Relaxed structures from a DFT study of interstitial Au in ZrSiO4 (I41/amd)

They can include metastable forms and reference structures, such as a clean host or a free molecule. Learned potentials proposed many of the starting structures, and made any amorphous part.

A periodic cell (AuO168Si42Zr42, charge -1), relaxed in r2SCAN:
253
Lattice="-13.2452 0 5.988 -6.6226 -13.2452 0 3.3113 3.3113 14.9701" pbc="T T T"
O -4.534 -8.244 0.341
Si -3.296 -4.957 0.746
O -6.623 -12.824 1.167
O -6.637 -10.38 1.178
O -9.898 -12.823 1.806
O -3.296 -6.18 1.817
O -3.286 -3.744 1.824
Si -6.615 -11.606 2.243
Si -6.616 -4.965 2.243
Zr -3.276 -1.652 2.241
O -5.355 -1.7 2.647
O -7.851 -8.292 2.676
O -5.405 -8.29 2.67
O -1.198 -1.669 2.666
O -11.924 -11.612 3.3
O -7.824 -11.606 3.325
O -7.838 -4.981 3.315
O -5.393 -4.985 3.313
Si -6.626 -8.3 3.739
Zr -9.928 -4.998 3.743
Zr -3.307 -4.969 3.742
Zr -9.917 -11.6 3.762
Si -6.516 -1.767 3.77
O -9.932 -9.505 4.205
O -9.933 -7.072 4.164
O -3.318 -7.058 4.168
O -9.958 -2.904 4.161
O -3.299 -2.885 4.174
O -3.278 -0.453 4.169
O -6.608 -9.519 4.812
O -13.333 -7.168 4.771
O -6.613 -7.083 4.815
O -6.544 -2.966 4.841
O 0.015 -0.443 4.811
O -6.439 -0.558 4.868
O -12.786 -9.409 5.107
Zr -6.614 -11.599 5.235
Zr -13.202 -11.463 5.209
Zr -13.249 -5.084 5.203
Si -9.954 -1.685 5.234
Si -3.287 -1.666 5.247
Si -9.922 -8.272 5.262
Zr -6.612 -5.01 5.256
O -15.354 -11.464 5.633
O -11.129 -11.634 5.683
O -8.69 -11.596 5.687
O -17.807 -11.541 5.704
O -11.151 -5.001 5.665
O -8.71 -4.984 5.662
O -4.52 -4.984 5.67
O -2.084 -4.969 5.665
O -15.334 -8.285 6.321
O -8.673 -8.287 6.303
O -4.526 -8.278 6.316
O -11.148 -1.684 6.327
O -8.7 -1.658 6.266
O -4.483 -1.69 6.347
O -2.062 -1.66 6.31
O -11.064 -8.142 6.41
Si -16.541 -11.555 6.737
Zr -6.615 -8.293 6.739
Si -9.929 -4.97 6.737
Si -3.301 -4.971 6.741
Zr -13.234 -1.692 6.728
Zr -6.591 -1.657 6.737
Si -9.917 -11.597 6.751
Zr -13.196 -8.262 6.763
O -13.242 -6.18 7.149
O -13.283 -10.368 7.227
O -6.613 -10.375 7.162
O -6.611 -6.202 7.174
O -6.617 -3.76 7.175
O -13.241 -3.75 7.161
O -6.646 0.426 7.155
O 0.009 0.431 7.161
O -16.558 -10.362 7.835
O -9.935 -10.367 7.813
O -9.891 -6.163 7.84
O -3.307 -6.188 7.814
O -3.295 -3.754 7.817
O -9.926 -3.738 7.796
O -9.902 0.444 7.775
O -3.291 0.432 7.826
Si -13.259 -11.618 8.241
Zr -16.548 -8.273 8.241
Zr -3.314 -8.274 8.227
Si -13.24 -4.964 8.226
Si -6.611 -4.975 8.242
Zr -3.299 -1.66 8.239
Zr -9.918 -1.648 8.219
Si -0.006 1.651 8.231
Zr -9.921 -8.263 8.251
O -1.212 -1.642 8.647
O -14.476 -8.269 8.693
O -12.017 -8.27 8.694
O -7.838 -8.281 8.659
O -5.402 -8.283 8.666
O -12.004 -1.655 8.658
O -7.838 -1.656 8.657
O -5.393 -1.651 8.665
O -18.635 -11.608 9.295
O -14.467 -11.624 9.332
O -12.03 -11.616 9.313
O -14.456 -4.976 9.305
O -12.017 -4.975 9.295
O -7.828 -4.969 9.314
O -5.391 -4.975 9.314
O -1.224 1.659 9.302
O 1.211 1.658 9.305
Zr -16.55 -11.587 9.732
Zr -9.943 -11.588 9.73
Si -13.249 -8.284 9.75
Si -6.626 -8.277 9.733
Zr -9.922 -4.958 9.727
Zr -3.298 -4.967 9.743
Si -13.223 -1.66 9.726
Si -6.619 -1.655 9.73
Si 0.002 -1.636 9.721
O -9.92 -2.864 10.142
O -9.93 -0.431 10.141
O -16.559 -9.502 10.166
O -9.943 -9.501 10.165
O -9.936 -7.052 10.17
O -3.333 -7.065 10.161
O -3.303 -2.873 10.16
O -3.306 -0.435 10.162
O -13.249 -9.51 10.817
O -6.636 -9.499 10.799
O -13.243 -7.062 10.818
O -6.631 -7.055 10.8
O -13.23 -2.88 10.795
O -6.614 -2.876 10.8
O -6.617 -0.442 10.81
O 0.003 -0.416 10.79
Si -16.555 -8.277 11.228
Si -9.952 -8.279 11.235
Si -3.375 -8.289 11.22
Zr -13.239 -4.972 11.217
Zr -6.613 -4.964 11.23
Si -3.305 -1.653 11.233
Si -9.923 -1.647 11.217
Zr -6.623 1.649 11.234
Zr -0.011 1.666 11.226
O -17.772 -11.588 11.649
O -11.151 -4.94 11.629
O -8.708 -4.943 11.639
O -15.332 -11.596 11.665
O -4.523 -4.968 11.659
O -2.087 -4.962 11.65
O -4.532 1.653 11.652
O -2.097 1.653 11.653
O 2.072 1.651 11.654
O -15.336 -8.278 12.294
O -11.172 -8.286 12.305
O -8.724 -8.285 12.294
O -4.583 -8.291 12.296
O -11.144 -1.65 12.287
O -4.525 -1.656 12.304
O -8.703 -1.641 12.288
O -2.087 -1.64 12.306
Si -16.557 -11.588 12.725
Zr -13.246 -8.277 12.739
Zr -6.65 -8.269 12.726
Si -9.934 -4.95 12.705
Si -3.3 -4.968 12.73
Zr -13.23 -1.659 12.718
Zr -6.611 -1.656 12.721
Zr 0.006 -1.635 12.717
Si -3.315 1.653 12.727
O -6.621 -10.365 13.147
O -13.239 -6.182 13.138
O -6.619 -6.176 13.143
O -13.246 -3.745 13.138
O -6.609 -3.742 13.145
O 0.005 0.446 13.141
O -13.257 -10.373 13.169
O -6.58 0.433 13.158
O -16.554 -10.369 13.797
O -9.943 -10.374 13.794
O -9.944 -6.171 13.752
O -3.308 -6.192 13.803
O -9.934 -3.725 13.771
O -3.303 -3.747 13.801
O -9.951 0.439 13.796
O -3.315 0.441 13.807
Zr -9.924 -8.268 14.238
Zr -3.358 -8.294 14.238
Si -13.25 -4.966 14.209
Si -6.616 -4.96 14.221
Zr -3.299 -1.652 14.232
Zr -9.922 -1.648 14.212
Si -6.609 1.649 14.234
Si 0.013 1.66 14.215
O -7.806 -8.257 14.611
O -14.485 -8.216 14.621
O -12.019 -1.653 14.642
O -7.829 -1.658 14.629
O -12.049 -8.307 14.69
O -5.401 -8.279 14.652
O -5.394 -1.668 14.65
O -1.21 -1.635 14.652
O -14.462 -4.962 15.287
O -12.028 -4.965 15.269
O -5.4 -4.973 15.294
O -7.838 -4.944 15.283
O -7.86 1.574 15.273
O -1.201 1.647 15.285
O -5.409 1.686 15.338
O 1.234 1.651 15.284
Si -13.297 -8.292 15.733
Si -6.624 -8.281 15.722
Zr -3.322 -4.969 15.728
Zr -9.935 -4.929 15.705
Si -6.62 -1.685 15.711
Zr -9.955 1.646 15.712
Zr -3.27 1.701 15.711
O -9.856 -7.024 16.001
O -16.58 -9.508 16.144
O -9.744 -9.417 16.085
O -3.309 -2.877 16.143
O -9.887 -2.842 16.095
O -9.938 -0.43 16.144
O -3.288 -0.439 16.132
O -13.524 -9.559 16.72
O -13.279 -7.066 16.815
O -6.605 -7.065 16.795
O -6.624 -2.896 16.789
O -13.275 -2.849 16.78
O -6.638 -0.467 16.787
Zr -6.666 -4.989 17.23
Zr -13.202 -4.917 17.196
Si -9.927 -1.664 17.205
Zr -6.708 1.593 17.198
Si -9.905 -8.065 17.263
O -8.739 -5.057 17.622
O -11.17 -4.733 17.578
O -8.754 1.597 17.619
O -4.475 1.457 17.684
Au -11.408 -9.497 18.142
O -15.428 -8.278 18.314
O -11.156 -1.66 18.262
O -8.713 -1.691 18.285
O -10.608 -6.907 18.362
Si -9.998 -5.256 18.695
Si -9.956 1.611 18.718
Zr -13.434 -8.105 18.771
O -13.283 -6.087 19.136
O -6.758 2.846 19.131
O -13.259 -3.685 19.154
O -9.939 0.394 19.784
O -9.932 2.847 19.776
Si -13.248 -4.889 20.234
O -12.016 -1.647 20.626

A periodic cell (AuO64Si16Zr16, charge -1), relaxed in r2SCAN with forces of up to 0.20 eV/Å left:
97
Lattice="6.6226 -6.6226 5.988 6.6226 6.6226 5.988 -6.6226 -6.6226 5.988" pbc="T T T"
O 1.228 -1.676 2.675
O -1.2 -1.642 2.69
Si 0.02 -1.652 3.76
Zr 3.315 1.703 3.766
O 3.31 -2.856 4.18
O 3.302 -0.416 4.19
O 0.01 -2.868 4.838
O 0.03 -0.423 4.821
Zr -0.007 -4.961 5.256
Si 3.311 -1.642 5.256
O -4.531 -4.914 5.709
O -2.092 -4.93 5.693
O 2.084 -4.939 5.675
O 4.53 -4.913 5.692
O 4.481 1.644 5.669
O 2.057 1.705 5.681
O 4.536 -1.661 6.321
O 2.094 -1.641 6.326
Zr 6.656 -1.638 6.745
Si 3.275 1.685 6.749
Si -3.302 -4.917 6.773
Si 3.3 -4.929 6.753
Zr 0.018 -1.641 6.762
Zr 6.619 4.994 6.755
O -0.012 -6.189 7.144
O 6.599 -6.165 7.175
O -0.007 -3.75 7.206
O 6.623 -3.727 7.191
O 6.528 0.45 7.181
O 6.501 2.888 7.202
O 3.313 -6.156 7.812
O -3.297 -3.684 7.829
O 3.272 -3.726 7.846
O 3.287 0.472 7.813
O 3.309 2.909 7.815
O -3.225 -6.081 7.904
Zr -3.285 -8.201 8.247
Zr 3.333 -8.242 8.249
Si -0.007 -5.001 8.248
Zr 3.383 -1.61 8.25
Si 6.626 -4.953 8.25
Si 6.577 1.665 8.255
O -1.213 -1.54 8.601
O 5.504 -1.54 8.583
O -1.201 -8.295 8.684
O 1.236 -8.266 8.682
O 1.214 -1.685 8.691
O 7.895 -1.625 8.674
O 1.212 -5.114 9.299
O -1.224 -5.021 9.321
O 5.415 -4.974 9.324
O 7.85 -4.956 9.311
O 7.827 1.653 9.297
O 5.386 1.671 9.355
Si 0.014 -8.301 9.749
Zr 3.331 -4.967 9.748
Si -0.053 -1.657 9.736
Si 6.657 -1.631 9.725
Zr 3.299 1.712 9.748
Zr 9.934 1.685 9.738
O 3.885 -2.657 10.038
O 3.391 -7.06 10.118
O 3.344 -0.327 10.136
O 3.314 -9.47 10.171
O 9.939 -2.834 10.179
O 9.958 -0.397 10.199
O -0.52 -2.858 10.736
O 0.037 -9.516 10.819
O -0.042 -7.097 10.831
O 6.662 -2.859 10.791
O 0.026 -0.44 10.822
O 6.639 -0.423 10.808
Si 3.332 -8.241 11.233
Zr -0.072 -5.031 11.248
Zr 6.602 -4.95 11.24
Au 1.844 -3.183 11.211
Si 3.436 -1.51 11.243
Zr 0.004 -11.588 11.25
Si 9.958 -1.62 11.256
O 4.503 -4.946 11.666
O 2.064 -5.533 11.787
O 2.118 -8.271 12.309
O 4.556 -8.242 12.291
O 8.728 -1.639 12.316
O 4.61 -1.579 12.361
O 11.143 -1.564 12.366
O 2.251 -1.132 12.442
Si 3.276 -5.008 12.746
Zr 6.657 -1.651 12.738
O 6.634 -6.162 13.153
O 6.611 -3.733 13.166
O 3.26 -3.743 13.796
O 3.421 -6.163 13.893
Zr 3.339 -8.233 14.237
Si 6.618 -4.955 14.237
O 7.842 -4.952 15.305
O 5.414 -4.941 15.327

A periodic cell (AuO64Si16Zr16, charge -1), relaxed in r2SCAN with forces of up to 0.24 eV/Å left:
97
Lattice="6.6226 -6.6226 5.988 6.6226 6.6226 5.988 -6.6226 -6.6226 5.988" pbc="T T T"
O -1.212 -1.661 2.682
O 1.224 -1.682 2.666
Si 0.014 -1.661 3.74
Zr 3.253 1.676 3.743
O 3.36 -0.441 4.147
O 3.333 -2.876 4.19
O 0.039 -2.877 4.811
O 0.024 -0.437 4.802
Zr 0.03 -4.957 5.225
Si 3.34 -1.641 5.24
O -4.585 -4.906 5.622
O 2.114 -4.909 5.625
O -2.215 -4.492 5.559
O 4.536 -4.981 5.666
O 2.102 1.629 5.669
O 4.544 1.646 5.662
O 2.108 -1.633 6.301
O 4.557 -1.645 6.317
Au -1.892 -6.611 6.67
Si 3.308 -4.957 6.726
Si -3.419 -4.838 6.748
Zr 0.012 -1.668 6.725
Zr 6.645 -1.67 6.738
Si 3.326 1.647 6.734
Zr 6.66 4.96 6.742
O 0.416 -6.181 7.222
O 6.607 -6.192 7.183
O -0.012 -3.765 7.155
O 6.62 -3.756 7.17
O 6.635 0.426 7.155
O 6.602 2.865 7.172
O 3.302 -6.171 7.8
O -3.321 -3.652 7.844
O 3.313 -3.735 7.782
O 3.325 0.434 7.809
O 3.334 2.872 7.8
O -3.848 -5.982 7.942
Zr -3.313 -8.317 8.222
Zr 3.323 -8.259 8.23
Si 0.065 -4.97 8.246
Zr 3.322 -1.651 8.246
Si 6.617 1.639 8.235
Si 6.603 -4.965 8.252
O 1.216 -1.664 8.635
O 7.877 -1.665 8.622
O -1.198 -8.438 8.682
O 1.235 -8.345 8.657
O -1.208 -1.66 8.663
O 5.439 -1.677 8.683
O -1.214 -5.024 9.262
O 5.367 -4.966 9.303
O 5.406 1.609 9.318
O 7.835 1.653 9.308
O 1.228 -4.886 9.368
O 7.757 -4.877 9.391
Si 0.021 -8.328 9.734
Zr 3.305 -4.943 9.733
Si 0.017 -1.667 9.729
Si 6.689 -1.668 9.724
Zr 3.298 1.699 9.724
Zr 9.929 1.665 9.732
O 3.253 -9.428 10.084
O 3.3 -7.024 10.145
O 3.218 -2.873 10.07
O 3.346 -0.469 10.142
O 9.968 -2.863 10.17
O 9.948 -0.425 10.168
O 0.027 -9.52 10.834
O 0.019 -7.077 10.775
O -0.006 -2.878 10.81
O 6.74 -2.886 10.794
O 0.03 -0.448 10.803
O 6.772 -0.442 10.774
Zr -0.016 -11.607 11.231
Si 3.318 -8.252 11.205
Zr -0.002 -4.975 11.22
Zr 6.604 -4.973 11.235
Si 3.384 -1.722 11.24
Si 9.976 -1.649 11.234
O 4.522 -5.029 11.658
O 2.084 -4.941 11.674
O 4.567 -2.382 12.177
O 2.106 -8.266 12.284
O 4.547 -8.247 12.268
O 2.126 -1.687 12.298
O 8.769 -1.683 12.315
O 11.196 -1.628 12.301
Si 3.309 -4.954 12.733
Zr 6.685 -1.759 12.724
O 6.688 -3.817 13.141
O 6.61 -6.23 13.154
O 3.316 -6.184 13.797
O 3.237 -3.787 13.865
Zr 3.337 -8.239 14.221
Si 6.628 -5.017 14.224
O 5.404 -4.981 15.288
O 7.839 -5.004 15.291

A periodic cell (AuO168Si42Zr42, charge -2, atomic moments summing to 0.8 μB), relaxed in r2SCAN:
253
Lattice="-13.2452 0 5.988 -6.6226 -13.2452 0 3.3113 3.3113 14.9701" pbc="T T T"
O -4.534 -8.279 0.345
Si -3.328 -4.964 0.749
O -6.629 -12.802 1.166
O -6.626 -10.367 1.188
O -9.943 -12.815 1.821
O -3.329 -6.184 1.822
O -3.325 -3.742 1.818
Si -6.626 -11.589 2.249
Si -6.63 -4.96 2.239
Zr -3.322 -1.657 2.239
O -1.236 -1.601 2.631
O -7.843 -8.275 2.677
O -5.405 -8.279 2.683
O -5.407 -1.648 2.672
O -12.028 -11.622 3.347
O -7.845 -11.596 3.322
O -7.847 -4.967 3.317
O -5.412 -4.958 3.31
Zr -9.934 -11.591 3.75
Si -6.627 -8.276 3.749
Zr -9.945 -4.974 3.74
Si -6.631 -1.65 3.737
Zr -3.323 -4.971 3.759
O -9.926 -9.506 4.179
O -9.929 -7.06 4.174
O -3.326 -7.065 4.164
O -9.935 -2.886 4.17
O -3.32 -2.874 4.174
O -3.306 -0.436 4.162
O -13.231 -9.502 4.841
O -6.631 -9.496 4.819
O -6.629 -7.057 4.819
O -6.626 -2.87 4.805
O -6.648 -0.431 4.81
O 0.007 -0.414 4.789
O -13.215 -7.062 4.854
Zr -13.25 -11.586 5.247
Zr -6.621 -11.581 5.246
Si -9.932 -8.281 5.244
Zr -13.257 -4.973 5.236
Zr -6.64 -4.962 5.226
Si -9.94 -1.663 5.231
Si -3.319 -1.649 5.242
O -4.561 -5.002 5.642
O -17.783 -11.592 5.672
O -15.338 -11.592 5.665
O -11.158 -11.589 5.673
O -8.719 -11.591 5.668
O -11.174 -4.964 5.654
O -8.737 -4.972 5.663
O -2.12 -5.018 5.685
O -15.337 -8.269 6.33
O -11.153 -8.288 6.316
O -8.713 -8.278 6.316
O -4.537 -8.301 6.309
O -11.166 -1.649 6.289
O -8.723 -1.649 6.304
O -4.556 -1.608 6.292
O -2.105 -1.643 6.316
Si -16.557 -11.581 6.734
Si -9.937 -11.589 6.743
Zr -6.627 -8.271 6.741
Si -9.961 -4.966 6.736
Si -3.356 -4.99 6.748
Zr -13.256 -1.655 6.714
Zr -6.636 -1.642 6.729
Zr -13.246 -8.274 6.753
O -6.689 -3.734 7.13
O -0.008 0.454 7.141
O -13.254 -10.365 7.168
O -6.631 -10.358 7.164
O -13.27 -6.181 7.166
O -6.658 -6.176 7.157
O -13.273 -3.739 7.156
O -6.627 0.448 7.159
O -3.472 -3.703 7.722
O -16.556 -10.361 7.806
O -9.932 -10.367 7.81
O -9.973 -6.195 7.791
O -3.436 -6.213 7.821
O -9.975 -3.732 7.786
O -9.933 0.445 7.795
O -3.325 0.437 7.815
Si -13.248 -11.583 8.239
Si -6.628 -11.588 8.227
Zr -16.562 -8.271 8.242
Zr -9.944 -8.27 8.238
Zr -3.311 -8.306 8.233
Si -13.278 -4.957 8.231
Si -6.733 -4.943 8.207
Zr -9.945 -1.653 8.217
Zr -3.353 -1.659 8.24
O -5.437 -1.652 8.637
O -12.04 -1.625 8.613
O -14.474 -8.278 8.669
O -12.041 -8.281 8.657
O -7.849 -8.265 8.662
O -5.412 -8.284 8.655
O -7.856 -1.618 8.652
O -1.236 -1.632 8.683
Au -1.33 -4.256 9.078
O -18.65 -11.576 9.304
O -14.468 -11.584 9.306
O -12.025 -11.571 9.303
O -14.501 -4.963 9.294
O -12.055 -4.959 9.289
O -7.945 -4.96 9.263
O -5.566 -4.899 9.319
O -1.226 1.659 9.299
O 1.212 1.66 9.3
Zr -16.558 -11.579 9.723
Si -13.253 -8.275 9.741
Si -6.628 -8.272 9.733
Si -13.258 -1.614 9.682
Si -6.64 -1.638 9.732
Si 0.029 -1.642 9.725
Zr -3.314 1.657 9.734
Zr -3.601 -5.112 9.845
Zr -9.973 -4.962 9.765
O -9.977 -7.08 10.132
O -9.877 -2.83 10.128
O -10.011 -0.404 10.098
O -16.55 -9.494 10.161
O -9.937 -9.501 10.157
O -3.33 -7.158 10.172
O -3.46 -2.87 10.166
O -3.329 -0.427 10.162
O -13.284 -2.848 10.702
O -13.241 -9.488 10.814
O -6.628 -9.495 10.799
O -13.259 -7.053 10.804
O -6.613 -7.052 10.803
O -6.685 -2.852 10.813
O -6.569 -0.407 10.781
O -0.001 -0.416 10.797
Zr -13.241 -11.574 11.238
Si -3.324 -8.371 11.245
Si -16.554 -8.276 11.235
Si -9.937 -8.276 11.226
Zr -13.228 -4.934 11.214
Si -3.353 -1.656 11.229
Si -9.908 -1.599 11.189
Zr -0.002 1.659 11.221
Zr -6.737 -4.954 11.255
O -15.339 -11.595 11.645
O -8.752 -5.085 11.592
O -11.091 -4.859 11.592
O 2.085 1.634 11.649
O -17.776 -11.596 11.65
O -4.602 -5.024 11.744
O -2.117 -5.032 11.697
O -4.524 1.68 11.653
O -2.09 1.665 11.65
O -8.674 -1.381 12.2
O -11.14 -8.279 12.315
O -8.707 -8.284 12.284
O -4.549 -8.323 12.31
O -15.336 -8.249 12.309
O -11.125 -1.697 12.261
O -2.106 -1.679 12.278
O -4.547 -1.618 12.33
Zr -6.636 -8.267 12.729
Zr -13.222 -8.207 12.741
Zr -13.239 -1.666 12.665
Zr -0.001 -1.66 12.718
Zr -6.655 -1.645 12.733
Si -9.931 1.62 12.726
Si -3.307 1.678 12.728
Si -3.328 -4.989 12.757
Si -9.924 -4.777 12.809
O -13.219 -3.708 12.914
O -6.628 -10.368 13.144
O -12.947 -6.131 13.099
O -0.013 0.436 13.144
O -6.591 0.468 13.132
O -13.244 -10.335 13.161
O -6.677 -6.187 13.172
O -6.503 -3.742 13.159
O -9.062 -3.526 13.46
O -16.55 -10.391 13.786
O -9.926 -10.35 13.801
O -3.324 -6.205 13.837
O -9.8 -6.146 13.79
O -3.315 -3.755 13.816
O -9.948 0.408 13.802
O -3.302 0.451 13.793
O -11.118 -4.137 13.995
Si -12.613 -4.863 14.135
Zr -3.323 -8.288 14.234
Zr -9.923 -8.219 14.219
Si -6.627 -4.955 14.235
Zr -9.925 -1.8 14.151
Zr -3.324 -1.654 14.214
Si -6.617 1.677 14.214
Si -0.011 1.656 14.212
O -7.838 -8.304 14.643
O -14.457 -8.229 14.633
O -1.234 -1.651 14.645
O -12.04 -1.607 14.601
O -7.828 -1.559 14.642
O -12.016 -8.266 14.691
O -5.408 -8.274 14.656
O -5.394 -1.638 14.665
O -5.392 -4.985 15.305
O -7.838 1.644 15.287
O -5.401 1.656 15.292
O -1.223 1.658 15.293
O 1.21 1.652 15.28
O -7.805 -4.984 15.355
O -12.009 -5.56 15.567
Si -13.261 -8.267 15.736
Si -6.629 -8.281 15.724
Zr -9.974 -5.021 15.739
Zr -3.32 -4.966 15.731
Si -6.624 -1.635 15.719
Zr -9.936 1.583 15.696
Zr -3.317 1.666 15.709
O -16.55 -9.569 16.143
O -9.944 -2.917 16.118
O -3.316 -2.873 16.148
O -9.943 -0.47 16.148
O -3.316 -0.428 16.141
O -9.933 -9.514 16.155
O -9.833 -7.09 16.165
O -13.253 -9.523 16.772
O -6.624 -7.074 16.809
O -6.625 -2.865 16.785
O -13.12 -2.824 16.846
O -6.613 -0.432 16.809
O -13.411 -7.133 16.894
Si -9.922 -8.303 17.229
Zr -6.628 -4.968 17.21
Si -9.938 -1.695 17.199
Zr -6.627 1.651 17.207
Zr -13.22 -5.028 17.263
O -8.713 1.626 17.642
O -4.538 1.653 17.637
O -8.689 -4.973 17.681
O -11.131 -4.939 17.712
O -15.37 -8.357 18.325
O -11.161 -8.266 18.279
O -11.137 -1.672 18.303
O -8.715 -1.696 18.272
Zr -13.269 -8.297 18.723
Si -9.902 -4.963 18.748
Si -9.939 1.637 18.702
O -6.624 2.865 19.128
O -13.242 -6.208 19.189
O -13.253 -3.749 19.164
O -9.936 0.422 19.778
O -9.951 2.854 19.782
Si -13.249 -4.966 20.231
O -12.038 -1.654 20.638

A periodic cell (AuO64Si16Zr16, atomic moments summing to 0.8 μB), relaxed in r2SCAN:
97
Lattice="6.6226 -6.6226 5.988 6.6226 6.6226 5.988 -6.6226 -6.6226 5.988" pbc="T T T"
O -1.228 -1.669 2.671
O 1.214 -1.679 2.683
Si -0.012 -1.674 3.747
Zr 3.255 1.629 3.76
O 3.308 -2.874 4.177
O 3.291 -0.438 4.171
O -0.027 -2.875 4.844
O -0.001 -0.445 4.813
Zr 0.036 -4.993 5.227
Si 3.31 -1.655 5.241
O -4.539 -5.069 5.595
O 2.142 -5.004 5.616
O 4.53 1.687 5.633
O 4.555 -4.971 5.664
O -2.103 -4.923 5.702
O 2.096 1.655 5.676
O 4.529 -1.653 6.305
O 2.092 -1.633 6.31
Si -3.382 -4.967 6.722
Si 3.329 -4.966 6.727
Zr 6.61 -1.67 6.737
Zr 0.026 -1.609 6.721
Si 3.331 1.669 6.734
Zr 6.615 4.962 6.74
O 0.081 -6.272 7.111
O 0.397 -3.889 7.103
O 6.628 -6.199 7.186
O 6.63 -3.759 7.167
O 6.601 0.44 7.168
O 6.613 2.876 7.158
O -3.321 -6.167 7.819
O 3.323 -6.183 7.798
O 3.329 -3.742 7.795
O 3.338 0.442 7.798
O 3.325 2.884 7.811
Zr -3.314 -8.265 8.239
Zr 3.302 -8.269 8.235
Si 0.169 -5.13 8.234
Si 6.631 -4.976 8.239
Zr 3.301 -1.653 8.23
Si 6.614 1.664 8.236
Au -1.568 -3.451 8.276
O 1.205 -1.655 8.649
O 7.779 -1.62 8.646
O -1.223 -8.296 8.674
O 1.217 -8.286 8.674
O 5.366 -1.685 8.656
O 5.412 -4.958 9.307
O 5.401 1.665 9.315
O 7.838 1.674 9.303
O -1.052 -5.406 9.371
O 1.316 -5.033 9.353
O 7.818 -5.023 9.352
Si 0 -8.297 9.744
Zr 3.359 -4.956 9.741
Si 6.576 -1.663 9.729
Si 0.009 -1.593 9.749
Zr 3.314 1.661 9.73
Zr 9.947 1.669 9.735
O 3.321 -7.043 10.134
O 3.318 -0.438 10.145
O 3.293 -9.486 10.184
O 3.302 -2.869 10.16
O 9.791 -2.865 10.172
O 9.85 -0.419 10.166
O 0.004 -9.526 10.805
O -0.036 -2.869 10.772
O 6.613 -2.887 10.794
O 6.586 -0.446 10.788
O 0.043 -7.115 10.861
O 0.095 -0.431 10.87
Zr 0.007 -11.598 11.228
Si 3.306 -8.24 11.228
Zr 0.03 -5.01 11.245
Zr 6.628 -4.972 11.229
Si 3.304 -1.647 11.23
Si 9.889 -1.646 11.232
O 4.544 -4.958 11.666
O 2.103 -4.935 11.671
O 2.077 -8.184 12.291
O 4.528 -8.175 12.292
O 2.093 -1.661 12.312
O 8.697 -1.653 12.331
O 4.525 -1.641 12.3
O 11.14 -1.641 12.272
Si 3.32 -4.923 12.731
Zr 6.612 -1.699 12.72
O 6.674 -6.168 13.109
O 6.613 -3.757 13.152
O 2.826 -10.353 13.695
O 3.284 -6.128 13.812
O 3.339 -3.711 13.803
Zr 3.2 -8.172 14.222
Si 6.631 -4.978 14.217
O 5.4 -7.835 14.732
O 5.414 -4.981 15.29
O 7.854 -4.975 15.27

A periodic cell (AuO64Si16Zr16, charge +4, net moment 1 μB), relaxed in HSE06 with forces of up to 0.23 eV/Å left:
97
Lattice="6.6226 -6.6226 5.988 6.6226 6.6226 5.988 -6.6226 -6.6226 5.988" pbc="T T T"
Au 1.672 0.171 1.512
O -1.223 -1.742 2.659
O 1.237 -1.668 2.683
Si -0.042 -1.652 3.769
Zr 3.451 1.711 3.821
O 3.32 -0.451 4.107
O 3.369 -2.891 4.205
O 0.037 -2.865 4.823
O -0.019 -0.391 4.779
Zr 0.049 -4.973 5.219
Si 3.312 -1.627 5.251
O -2.032 -4.833 5.554
O 2.087 1.644 5.577
O 2.097 -4.973 5.678
O 4.505 -5.005 5.661
O 4.528 1.676 5.669
O -4.518 -4.951 5.876
O 2.089 -1.638 6.311
O 4.527 -1.606 6.32
Si -3.097 -4.785 6.704
Zr 6.616 -1.634 6.746
Si 3.268 1.66 6.711
Zr 6.399 4.763 6.664
Si 3.3 -4.962 6.765
Zr 0.003 -1.668 6.763
O -0.027 -6.184 7.146
O 6.444 -3.75 7.084
O 6.638 0.416 7.15
O 6.66 2.822 7.143
O 0.006 -3.751 7.166
O 6.341 -6.229 7.255
O -3.017 -6.183 7.709
O 3.352 -6.173 7.844
O 3.324 -3.744 7.837
O 3.274 0.454 7.794
O 3.268 2.878 7.785
O -3.143 -3.731 7.885
Si 0.027 -4.974 8.223
Si 6.377 -4.832 8.229
Zr 3.3 -1.645 8.226
Si 6.639 1.609 8.233
Zr -3.103 -8.477 8.343
Zr 3.278 -8.263 8.262
O 7.822 -1.701 8.643
O -1.148 -8.309 8.678
O 1.242 -8.249 8.652
O 5.386 -1.692 8.675
O -1.223 -1.631 8.67
O 1.215 -1.633 8.672
O 7.896 -5.077 8.897
O -1.18 -5.004 9.329
O 1.224 -4.984 9.315
O 5.411 1.648 9.267
O 7.843 1.636 9.319
O 5.387 -4.848 9.44
Zr 3.355 1.678 9.634
Si 6.616 -1.685 9.735
Si -0.006 -1.634 9.737
Si 0.071 -8.278 9.752
Zr 3.262 -4.955 9.772
Zr 9.904 1.605 9.765
O 3.264 -9.506 10.161
O 3.323 -7.06 10.164
O 9.882 -2.881 10.167
O 3.215 -2.842 10.209
O 3.357 -0.375 10.182
O 9.9 -0.448 10.156
O 0.04 -9.5 10.803
O 0.025 -7.07 10.817
O -0.036 -2.891 10.796
O 6.681 -2.917 10.804
O 6.599 -0.467 10.812
O -0.025 -0.451 10.867
Zr -0.107 -11.54 11.143
Si 3.311 -8.28 11.238
Zr 0.027 -5.021 11.221
Si 9.855 -1.658 11.221
Si 3.348 -1.601 11.222
Zr 6.553 -4.971 11.366
O 2.08 -4.984 11.662
O 4.505 -4.966 11.705
O 2.103 -8.305 12.326
O 4.539 -8.287 12.302
O 4.511 -1.742 12.338
O 11.074 -1.691 12.295
O 8.683 -1.624 12.32
O 2.052 -1.462 12.327
Si 3.28 -5.004 12.748
Zr 6.649 -1.648 12.712
O 6.628 -6.178 13.173
O 6.64 -3.752 13.182
O 3.292 -6.196 13.831
O 3.255 -3.786 13.828
Zr 3.312 -8.249 14.224
Si 6.64 -4.97 14.255
O 5.392 -4.948 15.302
O 7.83 -4.98 15.364
